monoclinic BeMg$_3$O$_4$ (space group Cm, monoclinic)
functional: r²SCAN
E$_f$: -2.84 eV per atom

Pd2CuSn4 (space group R-3m), +1.6% biaxial strain in the (10-10) plane, other dimensions held
functional: HSE
DOS within ~0.2 eV of E$_F$: 0.298 states/eV per atom
strain energy: 6.231 meV per atom
average in-plane stress (σ$_{xx}$ + σ$_{yy}$)/2 (tensile > 0): 2.881 GPa

cubic Ni$_4$PtZr (space group F$\bar{4}$3m, cubic)
functional: rSCAN
DOS within ~0.2 eV of E$_F$: 0.947 states/eV per atom

trigonal SnHf$_2$S$_2$Se$_4$ (space group P3m1, trigonal), +1.5% biaxial strain parallel to (0001)
functional: optB88-vdW
volume: 25.4 Å3/atom

orthorhombic CrB (space group Cmcm, orthorhombic)
functional: r²SCAN
a-axis length: 2.906 Å
cell length b: 7.800 Å
cell parameter along the c axis: 2.903 Å
density ρ: 6.338 g/cc
mean distance to the closest neighbouring atom: 1.959 Å
experiment: a = 2.967, b = 7.853, c = 2.927 Å (polycrystal, X-ray diffraction, on the paper's own axes), density 6.2 g/cm³ (single crystal)

tetragonal Al$_4$Rh$_3$Ru (space group P4/mmm, tetragonal)
functional: HISS
DOS within ~0.2 eV of E$_F$: 0.131 states/eV per atom

rock-salt PbSe (space group Fm-3m)
functional: HSE
calculated band gap: 0.79 eV
experiment: band gap 0.27 eV (approximate)

KNa4CuO2Se (space group P4/mmm), -3% uniaxial strain along [001]
functional: r²SCAN+rVV10
volume: 20.0 Å3/atom

SiTiN2O (space group I4mm)
functional: r²SCAN+rVV10
volume: 12.3 Å3/atom

monoclinic PbO$_2$ (space group C2/m, monoclinic), uniaxial strain ∥ [010]: +1%
functional: r²SCAN
a-axis length: 15.54 Å
cell length b: 3.430 Å
cell parameter along the c axis: 4.985 Å
density ρ: 9.003 g/cc
mean distance to the closest neighbouring atom: 2.159 Å
shortest Pb–neighbor distance in the first coordination shell: 2.144 Å
experiment: unstrained PbO2 (P42/mnm): density 9.3 g/cm³

VW (space group Cmmm)
functional: HISS
volume: 14.4 Å3/atom

rhombohedral OsKF$_6$ (space group R$\bar{3}$, rhombohedral)
functional: GW (G0W0 from HSE06)
calculated band gap: 6.49 eV

tetragonal IrLiRb$_2$Cl$_6$ (space group I4/m, tetragonal)
functional: GGA-PBEsol
density ρ: 4.101 g/cc
mean distance to the closest neighbouring atom: 2.576 Å
a-axis length: 6.929 Å
cell parameter along the c axis: 9.831 Å
average of the 6 shortest interatomic distances from the Li site: 2.565 Å

Ta2NbV3Mn6 (space group Cmmm)
functional: r²SCAN
volume: 12.9 Å3/atom

zinc-blende SiGe (space group F-43m), +2% biaxial strain in the (110) plane, other dimensions held
functional: Tersoff (force field)
strain energy: 10.85 meV per atom
average in-plane stress (σ$_{xx}$ + σ$_{yy}$)/2 (tensile > 0): 3.911 GPa

SbAs3N4O4 (space group P1)
functional: HSE
electron effective mass m*: 0.52 m0